Computed values

Compound  Space group  Case  Functional  Remark  Result  experiment
chalcopyrite CuGaSe2  I-42d  +0.5% biaxial strain in the (100) plane  HSE  -  lattice constant c 11.17 Å; density 5.430 g/cm³; mean distance to the nearest neighbour 2.434 Å; shortest distance from Ga to its first shell of neighbours 2.432 Å; longest distance from Ga to its first shell of neighbours 2.432 Å; strain normal to the (100) plane -0.578 %  unstrained CuGaSe2 (chalcopyrite, I-42d): a = 5.618, c = 11.01 Å (298 K), density = 5.56 g/cm³
Zn<sub>2</sub>MgSSe<sub>2</sub>  I-4m2  under biaxial strain of +1% in the (100) plane  r²SCAN  -  lattice constant c 17.23 Å; density 4.157 g/cm³; mean distance to the nearest neighbour 2.433 Å; shortest distance from Se to its first shell of neighbours 2.459 Å; longest distance from Se to its first shell of neighbours 2.556 Å; strain normal to the (100) plane -0.757 %  -
CuPt<sub>2</sub>W  P4/mmm  under biaxial strain of -0.75% in the (100) plane  r²SCAN  -  lattice constant c 7.384 Å; density 18.58 g/cm³; mean distance to the nearest neighbour 2.677 Å; shortest distance from Cu to its first shell of neighbours 2.659 Å; longest distance from Cu to its first shell of neighbours 2.797 Å; strain normal to the (100) plane 0.611 %  -
CuPt-ordered GaInP<sub>2</sub>  -  under biaxial strain of +3% in the (10-10) plane  r²SCAN  -  lattice constant c 20.35 Å; density 4.281 g/cm³; mean distance to the nearest neighbour 2.438 Å; shortest distance from In to its first shell of neighbours 2.522 Å; longest distance from In to its first shell of neighbours 2.613 Å; strain normal to the (10-10) plane -1.847 %  -
SrB<sub>2</sub>PtO<sub>6</sub>  R-3  under biaxial strain of +3% in the (11-20) plane  r²SCAN  -  lattice constant c 17.41 Å; density 5.564 g/cm³; mean distance to the nearest neighbour 1.559 Å; shortest distance from B to its first shell of neighbours 1.376 Å; longest distance from B to its first shell of neighbours 1.387 Å; strain normal to the (11-20) plane -2.299 %  -
CdI2-type nickel dioxide  -  -  HSE06+D3  doubtful: two programs disagree under rVV10  lattice constant c 4.584 Å  -
Co<sub>2</sub>CdP<sub>2</sub>  I4/mmm  under biaxial strain of +0.75% in the (100) plane  r²SCAN  -  lattice constant c 8.895 Å; density 7.295 g/cm³; mean distance to the nearest neighbour 2.362 Å; shortest distance from P to its first shell of neighbours 2.220 Å; longest distance from P to its first shell of neighbours 2.240 Å; strain normal to the (100) plane -0.718 %  -
ZrAs<sub>2</sub>O<sub>6</sub>F<sub>2</sub>  P-3m1  -  HSE06+D3  doubtful: two programs disagree under rVV10  lattice constant c 6.093 Å  -
ZrTiAg  I4mm  +1% uniaxial strain along [100]  r²SCAN  -  lattice constant c 11.70 Å; density 7.115 g/cm³; mean distance to the nearest neighbour 2.869 Å; shortest distance from Ti to its first shell of neighbours 2.824 Å; longest distance from Ti to its first shell of neighbours 3.155 Å; mean transverse strain -0.336 %  -
WCdCa<sub>2</sub>O<sub>6</sub>  R3  -  r²SCAN  doubtful: two programs disagree under PBEsol  lattice constant c 14.30 Å  -
wurtzite ZnO  P63mc  -0.75% biaxial strain in the (10-10) plane  r²SCAN  -  lattice constant c 5.172 Å; density 5.758 g/cm³; mean distance to the nearest neighbour 1.966 Å; shortest distance from Zn to its first shell of neighbours 1.966 Å; longest distance from Zn to its first shell of neighbours 1.975 Å; strain normal to the (10-10) plane 0.869 %  ZnO (wurtzite, P63mc): c = 5.207 Å (bulk, unstrained); unstrained ZnO (P63mc): density = 5.606 g/cm³ (bulk)
GaCuNiLa  R3m  [1-100] axis strained uniaxially by +3%  r²SCAN  -  lattice constant c 14.59 Å; density 7.193 g/cm³; mean distance to the nearest neighbour 2.542 Å; shortest distance from Ga to its first shell of neighbours 2.445 Å; longest distance from Ga to its first shell of neighbours 2.596 Å; mean transverse strain -0.980 %  -
MgBa<sub>2</sub>S<sub>2</sub>Br<sub>2</sub>  I4/mmm  under biaxial strain of +1% in the (100) plane  r²SCAN  -  lattice constant c 16.88 Å; density 4.155 g/cm³; mean distance to the nearest neighbour 2.839 Å; shortest distance from Mg to its first shell of neighbours 2.469 Å; longest distance from Mg to its first shell of neighbours 2.508 Å; strain normal to the (100) plane -0.593 %  -
Ga<sub>2</sub>CS  I-42d  under biaxial strain of -1.2% in the (100) plane  r²SCAN  doubtful: two programs disagree under PBEsol  lattice constant c 9.692 Å; mean distance to the nearest neighbour 2.076 Å; shortest distance from C to its first shell of neighbours 1.967 Å; longest distance from C to its first shell of neighbours 1.969 Å  -
NaH<sub>2</sub>N  P-42<sub>1</sub>m  -  HSE06+D3  doubtful: two programs disagree under rVV10  lattice constant c 4.117 Å  -
Co3Ir  P-6m2  -  r²SCAN  doubtful: two programs disagree under PBEsol  lattice constant c 8.134 Å  -
BSi<sub>2</sub>As  I-42d  under biaxial strain of +1% in the (100) plane  HSE  -  lattice constant c 10.13 Å; density 3.598 g/cm³; mean distance to the nearest neighbour 2.123 Å; shortest distance from Si to its first shell of neighbours 2.032 Å; longest distance from Si to its first shell of neighbours 2.034 Å; strain normal to the (100) plane -0.625 %  -
Al<sub>3</sub>GaN<sub>4</sub>  P-4m2  under biaxial strain of +2% in the (100) plane  r²SCAN  -  lattice constant c 8.963 Å; density 3.904 g/cm³; mean distance to the nearest neighbour 1.912 Å; shortest distance from Ga to its first shell of neighbours 1.959 Å; longest distance from Ga to its first shell of neighbours 1.974 Å; strain normal to the (100) plane -0.882 %  -
chalcopyrite TlAgSe<sub>2</sub>  -  under biaxial strain of -0.75% in the (100) plane  r²SCAN  -  lattice constant c 12.18 Å; density 6.696 g/cm³; mean distance to the nearest neighbour 2.652 Å; shortest distance from Se to its first shell of neighbours 2.637 Å; longest distance from Se to its first shell of neighbours 2.693 Å; strain normal to the (100) plane 1.136 %  -
TlAsF<sub>4</sub>  C2  -  r²SCAN  -  lattice constant c 6.306 Å; density 5.257 g/cm³; mean distance to the nearest neighbour 1.988 Å; β of the conventional cell 108.8 °  -
digallium pentatelluride (Ga<sub>2</sub>Te<sub>5</sub>)  I4/m  [100] axis strained uniaxially by +0.75%  HSE  -  lattice constant c 6.914 Å; density 5.609 g/cm³; mean distance to the nearest neighbour 2.700 Å; shortest distance from Ga to its first shell of neighbours 2.648 Å; longest distance from Ga to its first shell of neighbours 2.649 Å; mean transverse strain 0.029 %  unstrained Ga2Te5 (tetragonal, I4/m): a = 7.913, c = 6.848 Å, density = 5.85 g/cm³
rubidium oxide (Rb<sub>2</sub>O)  P-3m1  -  GGA-PBEsol  doubtful  lattice constant c 6.657 Å  -
Ge<sub>2</sub>SeTe  R3m  [1-100] axis strained uniaxially by +3%  r2SCAN+rVV10  -  lattice constant c 23.65 Å; density 5.402 g/cm³; mean distance to the nearest neighbour 2.675 Å; shortest distance from Ge to its first shell of neighbours 2.596 Å; longest distance from Ge to its first shell of neighbours 2.794 Å; mean transverse strain -1.045 %  -
magnesium cyanamide (MgCN<sub>2</sub>)  R-3m  under biaxial strain of +0.5% in the (11-20) plane  HSE  -  lattice constant c 14.17 Å; density 2.438 g/cm³; mean distance to the nearest neighbour 1.468 Å; shortest distance from Mg to its first shell of neighbours 2.203 Å; longest distance from Mg to its first shell of neighbours 2.214 Å; strain normal to the (11-20) plane -0.339 %  unstrained MgCN2 (R-3m): a = 3.273, c = 14.128 Å (powder X-ray diffraction)